| formula | symmetry | case | method | remark | result | experimental value |
|---|---|---|---|---|---|---|
| Ba2WO5 | Pnma | - | hybrid DFT (HSE06) | - | calculated lowest direct band-gap energy E_dir 4.366 eV | band gap 3.9 eV (powder, UV-vis diffuse reflectance) |
| IrPd5 | C2/m | - | r2SCAN-L | - | electronic density of states near the Fermi level (within about 0.2 eV) 1.687 states/eV per atom | - |
| NaCuCdS2 | P3m1 | - | hybrid DFT (HSE06) | - | calculated energy band gap 1.23 eV | - |
| Ba2ScNbO6 | Amm2 | - | WC | - | calculated energy band gap 1.34 eV | - |
| Fe6GaGe | P4/mmm | - | DFT (PBEsol) | - | V/N 11.6 Å3/atom | - |
| Mn6BGe2 | P-62m | +0.5% [11-20] uniaxial strain | SevenNet-l3i5 (machine-learned potential) | doubtful: it relaxed to a cell whose proportions differ from the given one's by over 8% | V/N 11.4 Å3/atom | - |
| L1₁-ordered PtCu | - | -1% [11-20] uniaxial strain | DFT (LDA) | - | V/N 13.1 Å3/atom | - |
| VCo3 | Pm-3m | +2.4% biaxial strain in the (001) plane | MEAM (force field) | - | ΔE vs. the undeformed cell 9.173 meV per atom; mean in-plane stress σ_∥ (positive = tensile) 5.307 GPa | - |
| SrCrS2 | P4/nmm | on the lattice of BaCrS2 | DFT (LDA) | - | electronic density of states near the Fermi level (within about 0.2 eV) 0.294 states/eV per atom; spin polarisation near the Fermi level 4.88 %; largest atomic spin magnetic moment 2.881 μB | - |
| C10H6S2 | P-1 | pressure: 2 GPa | HSE06+D3(BJ) | - | calculated lowest direct band-gap energy E_dir 2.895 eV | - |
| MoNbV2C3 | R3m | - | MACE-MPA-0 (machine-learned potential) | - | E_f -0.41 eV atom⁻¹ | - |
| Fe2Pd5 | C2/c | -0.8% [010] uniaxial strain | EAM (force field) | - | V/N 14.0 Å3/atom | - |